With PBEsol, we obtain for rhombohedral Mg3Zn2Se2Te3 (space group R3m) (+3% (10-10) biaxial strain, out-of-plane dimension fixed) (remark: doubtful) a static dielectric constant of 10.4.
With PBEsol, we obtain for tetragonal Cs2PbCl2At2 (space group I4/mmm) (-2% uniaxial strain parallel to [110]) a static dielectric constant of 11.2.
Calculations on rhombohedral BaB2HfO6 (space group R-3c) with r2SCAN yield a static dielectric constant of 11.8.
With PBEsol, we obtain for NaNbTe2 (space group P-6m2) (remark: doubtful) a static dielectric constant of 18.2.
With r2SCAN, we obtain for Ba2TlIO6 (space group R-3) a static dielectric constant of 18.4.
Measurements on unstrained Sr3Ti2O7 (Ruddlesden-Popper n=2, I4/mmm) find a static permittivity of 57.9 (ceramic, 300 K, dielectric measurement). With r²SCAN+D3(BJ), we obtain for n = 2 Ruddlesden–Popper Sr3Ti2O7 (+2.25% [100]/[001] shear strain) a static dielectric constant of 93.3.
Calculations on Zn2Si2As3P (space group C2) with PBEsol (remark: doubtful) yield a static dielectric constant of 14.0.
With r2SCAN, we obtain for rhombohedral BaCaSe2 (space group R-3m) a static dielectric constant of 12.0.
With PBEsol, we obtain for orthorhombic MgScAlS4 (space group Imma) (remark: doubtful) a static dielectric constant of 13.8.
Calculations on orthorhombic Ca3CdO4 (space group Pmmm) ((001) plane strained biaxially by -1%) with r2SCAN yield a static dielectric constant of 14.3.
As measured, Mg3V2O8 (Cmce) has a static permittivity of 9.4 (ceramic, microwave frequency). Calculations on Mg3V2O8 (space group Cmce) with r2SCAN yield a static dielectric constant of 9.0.
Calculations on monoclinic Mg4Zn2S4TeSe (space group Cm) with PBEsol yield a static dielectric constant of 8.1.
With PBEsol, we obtain for tetragonal KCl2F (space group P4/mmm) (constrained to the RbCl2F lattice) (remark: doubtful: two programs disagree under PBEsol) a static dielectric constant of 20.5.
Calculations on Na3LiH4S4 (space group P1) with r2SCAN yield a static dielectric constant of 4.6.
With PBEsol, we obtain for orthorhombic CdMg2Te3 (space group Imm2) a static dielectric constant of 8.9.
Measurements on SrHfO3 (orthorhombic perovskite, Pnma) find a static permittivity of 26.2 (300 K, parallel-plate capacitance). With PBEsol, we obtain for tetragonal perovskite strontium hafnate (remark: doubtful: two programs disagree under PBEsol) a static dielectric constant of 39.5.